DFT results

CuAu-I ordered GaInAs2, at 1.5 GPa; LDA (VWN); calculated band gap: 0.00 eV [expt.: Ga0.5In0.5As (alloy, F-43m) at ambient pressure: band gap = 0.81 eV]
GeBi3SbS7 (space group No. 156); BLYP; calculated band gap: 0.66 eV
In2GaAlN4 (space group No. 6), +3% biaxial strain in the (010) plane; WC; calculated band gap: 0.40 eV
ZrCoH3 (space group Cmcm), no spin; PBEsol; calculated band gap: 0.00 eV
Sn5C4Ge (space group No. 44); PBEsol+D3(BJ); calculated band gap: 0.00 eV
Na4TeO5 (space group No. 2), at 4 GPa; HSE06@PBE; calculated band gap: 3.85 eV
Al3GaS6 (space group No. 146), +1.5% uniaxial strain along [0001]; GW (G0W0 from PBE); calculated band gap: 2.70 eV
SnSi7 (space group No. 25); HSE06 (remark: doubtful: the step to a band edge, which was taken from another method's bands, may not hold here); calculated band gap: 0.81 eV
GaAl2As3 (space group No. 156); LAK; calculated band gap: 1.80 eV
AgThCuS3 (space group Cmcm); r²SCAN+D4+SOC; calculated band gap: 2.04 eV
W2Mo2STe7 (space group No. 6), -1% uniaxial strain along [100]; r2SCAN; calculated band gap: 0.81 eV
LiGaSTe (space group No. 6), on the lattice of InGaSTe; PBE; calculated band gap: 0.59 eV
In2GaAlO6 (space group No. 146); PBE+D2; calculated band gap: 1.93 eV
Ga2NP (space group No. 156); r²SCAN+D3(BJ); calculated band gap: 0.00 eV
NaVP2S7 (space group No. 5); HSE06; calculated band gap: 2.39 eV
Sn2S3Se, atomically thin sheet; HSE06; calculated band gap: 1.90 eV
AgCoCuBi (space group P3m1); PBEsol; calculated band gap: 0.00 eV
SrFe2TiO6 (space group No. 146); HSE06; calculated band gap: 3.21 eV
AlN (space group No. 194); HSE06@PBE; calculated band gap: 2.94 eV [expt.: AlN (wurtzite, P63mc): band gap = 6.23 eV (direct)]
BN (space group No. 187); GW (G0W0 from PBE); calculated band gap: 5.95 eV [expt.: optical gap = 6.04 eV (deep-UV cryogenic micro-photoluminescence of the exciton)]
Ag2LiScCl6 (space group No. 225), at 1.5 GPa; r2SCAN; calculated band gap: 2.19 eV
Be2Zn2SeSTe2 (space group No. 156); HSE06@PBE; calculated band gap: 1.88 eV
VS2, atomically thin sheet; HSEsol; calculated band gap: 1.22 eV
LiCa2Ga (space group Fm-3m); r2SCAN; calculated band gap: 0.00 eV